We ran RPBE on the (100) surface of BaZnPF (P4/nmm) (6.3 Å film) and found that its calculated Eg^dir is 1.009 eV.
When SnO2(0001) (P3_121) (8.3 Å film) is calculated with HSE06 hybrid DFT, the calculated Eg^dir is 3.398 eV. Experimentally, bulk SnO2 (tetragonal, P42/mnm) has a band gap of 3.6 eV.
When a nanosheet of 2H-WTe2 (P6_3/mmc) (1 layer) is calculated with DFT-LDA, the calculated Eg^dir is 1.267 eV.
When wurtzite ZnTe(10-10) (P6_3mc) (15.1 Å film) is calculated with DFT (PBE), the calculated Eg^dir is 1.452 eV. When ZnTe (P63mc) is measured, the band gap is 2.3 eV (nanostructure, micro-photoluminescence of single nanowires at room temperature).
We ran HSE06@PBE on RbCsI2(11-20) (R-3m) (8.1 Å film) and found that its calculated Eg^dir is 4.086 eV.
We ran DFT (PBE) on Ge3STe2(010) (Cm) (8.1 Å film) and found that its calculated Eg^dir is 0.826 eV.
When the (11-20) surface of K2PtSi2 (P-3m1) (8.6 Å film) is calculated with HSE06 hybrid DFT (remark: doubtful: the cells may differ in a second way, such as a distortion that only some of them made, so their differences needn't come from the stated change), the calculated Eg^dir is 0.227 eV.
We ran HSE06 hybrid DFT on SnSiC2 (P63mc) and found that its calculated Eg^dir is 3.072 eV.
When ZnCd2Te3(100) (Imm2) (8.9 Å film) is calculated with HSE06@PBE, the calculated Eg^dir is 2.233 eV.
We ran HSE06 hybrid DFT on Al5PAs3Sb(11-20) (R3m) (6.1 Å film) and found that its calculated Eg^dir is 0.765 eV.
When MgCd2Se3(100) (I-4m2) (4.3 Å film) is calculated with DFT-LDA, the calculated Eg^dir is 2.151 eV.
We ran TPSS on tetragonal InLiO2(110) (4.6 Å film) and found that its calculated Eg^dir is 1.487 eV.
We ran DFT (PBE) on In3AsSb2(100) (Imm2) (9.2 Å film) and found that its calculated Eg^dir is 0.726 eV.
We ran PBE0@PBE on ZnP2O6(001) (C2/c) (7.1 Å film) and found that its calculated Eg^dir is 4.646 eV.
We ran HSE06@PBE on the (010) surface of AlInGa4As6 (Cm) (12.2 Å film) and found that its calculated Eg^dir is 1.751 eV.
When diamond cubic Si(111) (Fd-3m) (12.6 Å film, hydrogen-capped) is calculated with HSE06 hybrid DFT, the calculated Eg^dir is 2.429 eV. Experiment gives bulk Si (diamond, Fd-3m) a smallest direct gap of 3.4 eV (approximate).
When Zn3MgO4(11-20) (P3m1) (4.9 Å film) is calculated with HSE06@PBE, the calculated Eg^dir is 3.655 eV. Experiment gives Zn3MgO4 (alloy, P63mc) a band gap of 3.83 eV (film, optical absorption).
When Sb4Se3Te3 (Cm) is calculated with r²SCAN+D3(BJ), the calculated Eg^dir is 0.239 eV.
When zinc blende SiGe(110) (11.9 Å film, hydrogen-capped) is calculated with SCAN, the calculated Eg^dir is 1.280 eV.
When GaInSe2 (P-3m1) is calculated with r²SCAN+D3(BJ), the calculated Eg^dir is 0.843 eV.
We ran PBE0@PBE on SnGe2N4(010) (P2_1/m) (4.8 Å film) and found that its calculated Eg^dir is 1.409 eV.
When the (10-10) surface of Cu2InAlO4 (P-3m1) (8.1 Å film) is calculated with DFT (PBE), the calculated Eg^dir is 0.892 eV.
We ran DFT (PBEsol) on RhAgO2(10-10) (P6_3/mmc) (13.2 Å film) (remark: doubtful: the gap is so narrow that the bands may be crossed or inverted) and found that its calculated Eg^dir is 0.312 eV.
When a nanosheet of orthorhombic GeS (Pnma) (5 layers) is calculated with HSE03, the calculated Eg^dir is 1.730 eV. When bulk GeS (Pnma) is measured, the smallest direct gap is 1.6 eV (single crystal, room-temperature absorption).
When the (110) surface of chalcopyrite AgGaSe2 (I-42d) (8.4 Å film) is calculated with DFT-LDA, the calculated Eg^dir is 1.347 eV. Measurements on bulk AgGaSe2 (I-42d) find a band gap of 1.76 eV (single crystal, 295 K, optical absorption edge).
When a nanosheet of PtSnS4 (P2/m) (3 layers) is calculated with DFT-LDA, the calculated Eg^dir is 1.237 eV.
When the (010) surface of MgSiAs2 (Pna21) (12.6 Å film) is calculated with HSE06@PBE, the calculated Eg^dir is 2.168 eV. When bulk MgSiAs2 (I-42d) is measured, the optical gap is 1.83 eV (at an unstated temperature).
When InAlO3(10-10) (P6_3/mmc) (5.7 Å film) is calculated with HSE06@PBE, the calculated Eg^dir is 3.157 eV.
We ran PBE+D3(BJ) on a sheet of Mo2SeS3 (Cm) (2 layers) and found that its calculated Eg^dir is 1.550 eV.
We ran HSE06@PBE on 2H-NbLiS2 (P6_3/mmc) and found that its calculated Eg^dir is 2.135 eV.
We ran DFT (PBE) on sphalerite ZnSe(110) (8.1 Å film) and found that its calculated Eg^dir is 1.853 eV. When bulk ZnSe (F-43m) is measured, the band gap is 2.67 eV (300 K, direct).
When Al3InN4(11-20) (P3m1) (6.4 Å film) is calculated with DFT (PBE), the calculated Eg^dir is 1.585 eV.